Relaxed structures from a DFT study of 2H-MoSe2 (P63/mmc) with Fe on 4.17% of the Mo sites (6.7×10²⁰ cm⁻³); bulk layered crystal, periodic array of neutral dopants, at the undoped r2SCAN+rVV10 lattice

They can include metastable forms, forms that only their symmetry keeps from distorting, and reference structures, such as a clean host or a free molecule. Many lattices were held, and may come from another functional.

A doped cell (1 Fe, 23 Mo and 48 Se atoms, net moment 2 μB), relaxed in r2SCAN+rVV10 on the undoped crystal's lattice:
72
Lattice="9.916 -5.725 0 0 -11.45 0 0 0 -13.0926" pbc="T T T"
Se 3.309 -13.358 -11.49
Se 6.603 -13.354 -11.484
Se 4.959 -10.499 -11.49
Se 8.266 -10.493 -11.49
Se 3.313 -7.629 -11.484
Se 6.607 -7.633 -11.49
Se 1.65 -4.768 -11.49
Se 4.957 -4.774 -11.49
Se 0 -1.917 -11.484
Se 8.324 -16.186 -11.4
Se 1.592 -10.461 -11.4
Se 0 -7.703 -11.4
Mo 4.951 -12.4 -9.819
Mo 8.231 -12.377 -9.819
Fe 0 -9.542 -9.819
Mo 3.345 -9.527 -9.819
Mo 6.611 -9.542 -9.819
Mo 1.685 -6.652 -9.819
Mo 4.965 -6.675 -9.819
Mo 8.256 -6.721 -9.819
Mo 0 -3.825 -9.819
Mo 3.305 -3.817 -9.819
Mo 6.571 -3.802 -9.819
Mo 1.66 -0.996 -9.819
Se 8.324 -16.186 -8.239
Se 6.603 -13.354 -8.155
Se 1.592 -10.461 -8.239
Se 0 -7.703 -8.239
Se 3.313 -7.629 -8.155
Se 0 -1.917 -8.155
Se 3.309 -13.358 -8.149
Se 4.959 -10.499 -8.149
Se 8.266 -10.493 -8.149
Se 6.607 -7.633 -8.149
Se 1.65 -4.768 -8.149
Se 4.957 -4.774 -8.149
Se 1.652 -12.402 -4.935
Se 4.958 -12.404 -4.933
Se 8.265 -12.405 -4.935
Se 0 -9.542 -4.933
Se 3.303 -9.542 -4.935
Se 6.611 -9.542 -4.933
Se 1.651 -6.68 -4.935
Se 4.958 -6.679 -4.933
Se 8.264 -6.677 -4.935
Se 0 -3.817 -4.933
Se 3.305 -3.817 -4.933
Se 6.613 -3.817 -4.935
Mo 6.612 -13.359 -3.273
Mo 1.652 -10.495 -3.273
Mo 4.957 -10.495 -3.273
Mo 8.263 -10.497 -3.273
Mo 0 -7.634 -3.273
Mo 3.304 -7.634 -3.273
Mo 6.612 -7.633 -3.273
Mo 1.653 -4.772 -3.273
Mo 4.959 -4.77 -3.273
Mo 8.264 -4.77 -3.273
Mo 0 -1.907 -3.273
Mo 3.304 -1.908 -3.273
Se 1.652 -12.402 -1.611
Se 4.958 -12.404 -1.613
Se 8.265 -12.405 -1.611
Se 0 -9.542 -1.613
Se 3.303 -9.542 -1.611
Se 6.611 -9.542 -1.613
Se 1.651 -6.68 -1.611
Se 4.958 -6.679 -1.613
Se 8.264 -6.677 -1.611
Se 0 -3.817 -1.613
Se 3.305 -3.817 -1.613
Se 6.613 -3.817 -1.611

A doped cell (1 Fe, 23 Mo and 48 Se atoms, net moment 2 μB), relaxed in r2SCAN+rVV10 on the undoped crystal's lattice:
72
Lattice="9.916 -5.725 0 0 -11.45 0 0 0 -13.0926" pbc="T T T"
Se 3.322 -13.366 -11.488
Se 6.627 -13.368 -11.475
Se 1.671 -10.506 -11.475
Se 4.973 -10.506 -11.488
Se 8.265 -10.478 -11.488
Se 0 -7.613 -11.475
Se 3.289 -7.643 -11.475
Se 6.594 -7.641 -11.488
Se 1.651 -4.753 -11.488
Se 4.943 -4.781 -11.488
Se 8.245 -4.781 -11.475
Se 0 -1.889 -11.475
Mo 1.685 -12.418 -9.819
Mo 4.969 -12.41 -9.819
Mo 8.268 -12.369 -9.819
Mo 3.334 -9.563 -9.819
Fe 0 -9.542 -9.819
Mo 6.611 -9.542 -9.819
Mo 4.947 -6.685 -9.819
Mo 8.231 -6.693 -9.819
Mo 1.648 -6.644 -9.819
Mo 0 -3.804 -9.819
Mo 3.305 -3.817 -9.819
Mo 6.582 -3.838 -9.819
Se 3.322 -13.366 -8.151
Se 6.627 -13.368 -8.164
Se 1.671 -10.506 -8.164
Se 4.973 -10.506 -8.151
Se 8.265 -10.478 -8.151
Se 0 -7.613 -8.164
Se 3.289 -7.643 -8.164
Se 6.594 -7.641 -8.151
Se 1.651 -4.753 -8.151
Se 4.943 -4.781 -8.151
Se 8.245 -4.781 -8.164
Se 0 -1.889 -8.164
Se 4.958 -12.404 -4.933
Se 8.264 -12.405 -4.934
Se 0 -9.542 -4.934
Se 3.305 -9.542 -4.934
Se 6.611 -9.542 -4.933
Se 1.652 -6.68 -4.934
Se 4.958 -6.679 -4.933
Se 8.264 -6.678 -4.934
Se 0 -3.817 -4.933
Se 3.305 -3.817 -4.933
Se 6.612 -3.817 -4.934
Se 1.652 -0.953 -4.934
Mo 6.611 -13.359 -3.273
Mo 1.653 -10.496 -3.273
Mo 4.957 -10.495 -3.273
Mo 8.263 -10.497 -3.273
Mo 0 -7.633 -3.273
Mo 3.305 -7.634 -3.273
Mo 6.612 -7.633 -3.273
Mo 1.653 -4.772 -3.273
Mo 4.959 -4.77 -3.273
Mo 8.263 -4.771 -3.273
Mo 0 -1.908 -3.273
Mo 3.304 -1.908 -3.273
Se 4.958 -12.404 -1.614
Se 8.264 -12.405 -1.612
Se 0 -9.542 -1.612
Se 3.305 -9.542 -1.612
Se 6.611 -9.542 -1.614
Se 1.652 -6.68 -1.612
Se 4.958 -6.679 -1.614
Se 8.264 -6.678 -1.612
Se 0 -3.817 -1.614
Se 3.305 -3.817 -1.614
Se 6.612 -3.817 -1.612
Se 1.652 -0.953 -1.612

A doped cell (1 Fe, 23 Mo and 48 Se atoms, net moment 2 μB), relaxed in r2SCAN+rVV10 on the undoped crystal's lattice:
72
Lattice="9.916 -5.725 0 0 -11.45 0 0 0 -13.0926" pbc="T T T"
Se 3.313 -13.356 -11.489
Se 6.598 -13.346 -11.491
Se 4.974 -10.492 -11.493
Se 8.278 -10.503 -11.492
Se 3.325 -7.621 -11.492
Se 6.612 -7.632 -11.489
Se 1.644 -4.778 -11.492
Se 4.948 -4.767 -11.493
Se 0.004 -1.898 -11.473
Se 8.292 -16.186 -11.413
Se 1.631 -10.461 -11.411
Se 0.004 -7.77 -11.372
Mo 6.554 -15.23 -9.822
Mo 1.686 -12.411 -9.82
Mo 4.955 -12.395 -9.821
Mo 8.222 -12.391 -9.821
Fe 0.003 -9.658 -9.82
Mo 3.37 -9.505 -9.821
Mo 6.628 -9.543 -9.821
Mo 1.701 -6.666 -9.821
Mo 4.969 -6.67 -9.822
Mo 8.238 -6.686 -9.821
Mo 0.003 -3.826 -9.82
Mo 3.295 -3.818 -9.821
Se 0.004 -7.77 -8.269
Se 8.291 -16.186 -8.23
Se 3.313 -13.357 -8.152
Se 6.598 -13.346 -8.151
Se 1.632 -10.462 -8.23
Se 3.325 -7.621 -8.151
Se 6.612 -7.631 -8.153
Se 0.004 -1.898 -8.168
Se 4.974 -10.492 -8.149
Se 8.278 -10.503 -8.149
Se 1.645 -4.778 -8.149
Se 4.949 -4.767 -8.15
Se 4.958 -12.408 -4.934
Se 8.265 -12.41 -4.937
Se 0 -9.547 -4.935
Se 3.304 -9.546 -4.936
Se 6.611 -9.546 -4.934
Se 1.651 -6.685 -4.937
Se 4.958 -6.683 -4.934
Se 8.263 -6.682 -4.937
Se 0 -3.82 -4.934
Se 3.305 -3.821 -4.934
Se 6.612 -3.821 -4.936
Se 1.653 -0.957 -4.937
Mo 6.612 -13.363 -3.275
Mo 1.652 -10.5 -3.275
Mo 4.957 -10.499 -3.275
Mo 8.264 -10.501 -3.275
Mo 0 -7.64 -3.275
Mo 3.304 -7.638 -3.275
Mo 6.612 -7.637 -3.275
Mo 1.652 -4.776 -3.274
Mo 4.959 -4.774 -3.274
Mo 8.264 -4.775 -3.275
Mo 0 -1.91 -3.275
Mo 3.304 -1.912 -3.275
Se 4.958 -12.408 -1.615
Se 8.266 -12.41 -1.613
Se 0 -9.547 -1.615
Se 3.304 -9.546 -1.614
Se 6.611 -9.546 -1.615
Se 1.65 -6.685 -1.613
Se 4.958 -6.683 -1.615
Se 8.263 -6.682 -1.613
Se 0 -3.82 -1.615
Se 3.305 -3.821 -1.615
Se 6.612 -3.821 -1.614
Se 1.653 -0.957 -1.613
